Simulation summary

YSc2B2N5 (space group R3m), under an applied pressure of 1.5 GPa by GGA-PBEsol => calculated band gap 0.00 eV
CrIrLu2O8 (space group Cmmm) by r²SCAN => V/N 12.1 Å^3/atom
iodine(V) fluoride (space group Cmc21), biaxially strained by +1% in the (001) plane by PET-OMat-S+D3(BJ) (machine-learned potential) => V/N 17.2 Å^3/atom; vs experimental value: unstrained IF5 (C2/c): volume 15.91 Å³/atom (diffraction)
SrLaCu2Ge12 (space group I4/mmm), +1% biaxial strain in the (100) plane by r²SCAN => lattice parameter c 13.45 Å, ρ 6.146 g/cm³, mean nearest-neighbour (NN) spacing 2.603 Å, shortest Cu nearest-neighbour distance 2.606 Å, distance from copper to the furthest atom in its first coordination sphere 2.924 Å, perpendicular strain ε⊥ along the (100) normal -1.342 %
MnTeS2 (space group R-3m), -1% biaxial strain in the (0001) plane by GGA-PBEsol (remark: doubtful) => magnetocrystalline anisotropy energy (positive for an easy axis) -0.127 meV atom⁻¹
Cu8Al (space group I4/mmm) by HSE => formation energy from the elements -0.08 eV atom⁻¹
SnSb3 (space group R-3m), +1% uniaxial strain along [11-20] by GGA-PBEsol => average DOS within approximately ±0.2 eV of the Fermi level 0.384 states/eV per atom, elastic strain energy 0.498 meV atom⁻¹, longitudinal stress in uniaxial tension (+) or compression (−) 0.529 GPa
RuMoNb2 (space group P4/mmm) by GGA-PBEsol => average DOS within approximately ±0.2 eV of the Fermi level 0.498 states/eV per atom, average vF 3.749 10⁵ m/s
CoLa (space group P63/mmc), biaxially strained by -1% in the (0001) plane by GGA-PBEsol (remark: doubtful) => magnetic moment per atom 0.25 μB per atom
Co2Pd2Ni3 (space group Cm) by SevenNet-l3i5 (machine-learned potential) => formation energy from the elements 0.05 eV atom⁻¹
Ga2Ru (space group Fddd), biaxially strained by +1% in the (001) plane by HSE => V/N 14.2 Å^3/atom
Co2Rh2Y4BC (space group I4/mmm), -0.5% [001] uniaxial strain by HSE (remark: doubtful) => V/N 17.9 Å^3/atom